Computed values

tetragonal NaCuO (I4/mmm, no. 139), ε_biax = -1.2% in the (001) plane by DFT-PBE → atomic volume 15.4 Å³ per atom [observed: unstrained NaCuO (I4/mmm): volume 15.27 Å³/atom (diffraction)]
cubic LiAg2Bi (Fm-3m, no. 225) by MS2 → average band velocity magnitude at E_F 8.240 10⁵ m/s
KNbO3 (R-3) by DFT-PBE → atomic volume 15.9 Å³ per atom [observed: KNbO3 (P4mm): volume 12.98 Å³/atom (diffraction)]
4H-SiC (P63mc), -1.5% biaxial strain in the (0001) plane by TASK → average electron effective mass 0.32 m0 [observed: unstrained SiC (4H, P63mc): electron mass 0.36 m_e (300 K)]
cubic CsO4Cl (F-43m), +2.4% biaxial strain in the (001) plane, other dimensions held by DFT-PBE (remark: without LO-TO splitting) → highest-frequency Γ mode without LO–TO splitting 1011 1/cm
monoclinic Nb2W2S5TeSe2 (Pm, no. 6) by r2SCAN+D3(BJ) → min. S–1NN distance 2.416 Å, longest center-to-vertex distance in the S coordination polyhedron 2.448 Å
trigonal Hg2AgF3 (P-3m1, no. 164) by SevenNet-0 (machine-learned potential) → atomic volume 16.0 Å³ per atom
BiSbTe3, sheet, +2.4% biaxial strain in its plane by GLLB-SC → theoretical VBM–CBM gap 1.16 eV
Sb2S3 (R-3m), +0.75% biaxial strain in the (0001) plane by r2SCAN+D4 → atomic volume 24.6 Å³ per atom [observed: unstrained Sb2S3 (Pnma): volume 24.16 Å³/atom (diffraction)]
monoclinic Cd2MnZnTe4 (Cm, no. 8) by DFT-PBE → atomic volume 33.8 Å³ per atom
trigonal Ga2Al4NP5 (P3m1, no. 156) by PET-OMAD-S (machine-learned potential) → elastic modulus C44 35.92 GPa
InSbTe3, two-dimensional structure by DFT-PBEsol → mean distance to the closest neighbouring atom 2.961 Å, vertical distance between the top and bottom atoms 7.057 Å, cell parameter a 4.244 Å, mean In-site bond distance (CN = 6) 2.993 Å
triclinic SnGeSi2O8 (P1, no. 1) by GLLB-SC → theoretical direct band gap 6.612 eV
WAs2 (I4/mmm), on the lattice of WSi2 by LDA (VWN) → DOS within ~0.2 eV of E_F 0.531 states/eV per atom, average band velocity magnitude at E_F 7.412 10⁵ m/s
rock-salt CrN (Fm-3m) by DFT-PBEsol (remark: not the ground state) → elastic modulus C12 102.1 GPa, elastic modulus C44 66.85 GPa, highest spin moment of any atom 1.748 Bohr magnetons, isotropic Poisson ratio (VRH) 0.303, longitudinal wave velocity of the polycrystalline aggregate 7.329 km s⁻¹, S-wave velocity of the polycrystalline material 3.898 km s⁻¹ [observed: ordered moment 2.4 μB (for Cr, in the orthorhombic phase below the Néel point, by neutron diffraction); CrN (Fm-3m): Poisson's ratio 0.22 (film)]
monoclinic Cd2ZnS3 (C2, no. 5), ε_biax = -1% in the (001) plane by DFT-PBE → hole effective mass (harmonic mean over directions) 0.344 m0
rhombohedral MgCdSiGeO6 (R3, no. 146), ε_biax = +0.75% in the (0001) plane by revPBE (remark: doubtful: it includes the strain energy of another functional's geometry) → energy relative to the unstrained structure -1.004 meV atom⁻¹
tetragonal Ca2RuNbO6 (I4/m, no. 87) by revPBE → DOS within ~0.2 eV of E_F 0.371 states/eV per atom, spin polarisation near the Fermi level -93.98 %, highest spin moment of any atom 0.748 Bohr magnetons
tetragonal Rb2EuNb2O7 (I4/mmm, no. 139) by PBE+U → highest spin moment of any atom 6.640 Bohr magnetons
zinc-blende hafnium mononitride by DFT-PBE (remark: doubtful: it includes the strain energy of another functional's geometry) → total energy with respect to the P63/mmc structure 231.6 meV atom⁻¹
HfZr2TiO8 (Pmm2) by SCAN → theoretical VBM–CBM gap 2.10 eV
BaCu2O2 (I41/amd), -4.5% biaxial strain in the (100) plane by DFT-r2SCAN → average electron effective mass 0.34 m0
trigonal ordered Ga0.5Al0.5N (P3m1, no. 156), ε_biax = -1% in the (0001) plane by GW (G₀W₀@PBEsol) → theoretical VBM–CBM gap 4.36 eV
B2 TiRu (Pm-3m, no. 221), ε_biax = +3.6% in the (111) plane by MACE-MPA-0 (machine-learned potential) (remark: without LO-TO splitting) → highest-frequency Γ mode without LO–TO splitting 217 1/cm
TiHfS2Se2 (P3m1) by DFT-HSE06 (remark: doubtful: the step to a band edge, which was taken from another method's bands, may not hold here) → theoretical VBM–CBM gap 0.52 eV
monoclinic Mg7IrCo4 (Cm, no. 8) by DFT-PBE → atomic volume 18.8 Å³ per atom
CaZnO2 (P3m1), -1.5% biaxial strain in the (11-20) plane by DFT (LDA) → static dielectric constant κ 9.3
tetragonal ordered HgS0.5Se0.5 (P-4m2, no. 115) by Stillinger-Weber (force field) → atomic volume 26.6 Å³ per atom
tetragonal copper dialuminide (I4/mmm, no. 139) by rVV10 → DOS within ~0.2 eV of E_F 0.348 states/eV per atom, average band velocity magnitude at E_F 11.38 10⁵ m/s
rhombohedral In3Ga4P7 (R3m, no. 160) by PET-OMat-S (machine-learned potential) → VRH shear modulus G 38.21 GPa, Young's modulus E in the Hill approximation 96.10 GPa, elastic modulus C11 120.7 GPa, elastic modulus C12 39.61 GPa, elastic modulus C13 33.38 GPa, elastic modulus C33 140.7 GPa
cubic Pb2TiSnO6 (Fm-3m, no. 225), +1% uniaxial strain parallel to [110] by BLYP → atomic volume 13.9 Å³ per atom
tetragonal ZnSnO2 (P4mm, no. 99) by DFT-r2SCAN (remark: doubtful) → hole effective mass (harmonic mean over directions) 1.023 m0